MnFeC2O6 (#148) by r2SCAN+rVV10 -> volume 9.8 Å³/atom
GePb4C4Sn (Imm2) by MACE-MPA-0 (machine-learned potential) -> energy of formation 1.09 eV/atom
WSe2 (tungsten selenide) (#194), using the WS2 cell parameters by PBE+D3(BJ) -> elastic constant C13 57.26 GPa, elastic constant C33 206.9 GPa, elastic constant C44 65.06 GPa, Poisson's ratio (Hill average) 0.220; vs measured: WSe2 (2H, P63/mmc): C33 52.1 GPa (few layers, 300 K, Raman spectroscopy with linear chain analysis), C44 18.6 GPa (few layers, 300 K, Raman spectroscopy with linear chain analysis)
AgSbTe2 (R-3m) by GGA-PBE (remark: doubtful) -> mean Fermi velocity 6.273 10⁵ m/s
ordered ScIn0.5Ga0.5O3 (#187) by PBE0 -> calculated band gap 4.71 eV
Co3Au3Sn2 (R-3m), on the lattice of Co3Cu3Sn2 by DFT-LDA -> net moment 0.00 μB/atom
ordered Zr0.4Ti0.6N (#12), uniaxial strain ε = +2% along [001] by r²SCAN -> longest distance from Ti to its first shell of neighbours 2.244 Å, mean transverse strain -0.513 %
MoS2, sheet, +1% uniaxial strain along a shortest lattice vector, other dimensions held by GGA-PBE (remark: without LO-TO splitting) -> top optical phonon 456 cm-1
wurtzite AlN (#186), +2.25% [1-100]/[0001] shear strain by GW (G0W0 from PBE) -> calculated band gap 5.62 eV; vs measured: unstrained AlN (wurtzite, P63mc): band gap 6.2 eV (300 K, direct)
ordered Ca0.5Sr0.5SnO3 (#121) by rigid-ion Morse (force field) (remark: without LO-TO splitting) -> top optical phonon 862 cm-1
HfTaC2 (hafnium tantalum carbide) (#8), (001) in-plane biaxial strain of -3%, no out-of-plane cell relaxation by MACE-MPA-0 (machine-learned potential) -> energy relative to the unstrained cell 58.36 meV/atom, mean in-plane stress, positive in tension -28.33 GPa
Ba2HfRuO6 (barium hafnium ruthenium oxide) (#123) by r²SCAN (remark: not the ground state) -> density of states within about 0.2 eV of the Fermi level 0.202 states/eV per atom, spin polarisation near the Fermi level -85.22 %, largest spin moment on one atom 1.544 μB